Within QSGW, chalcopyrite AgAlS2 is found to have an Eg^dir (QSGW) of 4.15 eV. As measured, it has a band gap of 3.13 eV (single crystal, room-temperature gap). S3SeSnSr3 in R3m, rhombohedral was studied in QSGW, where its Eg^dir (QSGW) equals 2.57 eV. Se2Sn in Fd-3m, cubic was studied in QSGW, where its Eg^dir (QSGW) equals 1.61 eV. Experiment gives Se2Sn (phase not stated) a smallest direct gap of 1.97 eV (single crystal, 77 K, allowed direct transitions, n-type, optical absorption). Cd4Ta2O9 in P-3c1 was studied in QSGW, where its Eg^dir (QSGW) equals 5.43 eV.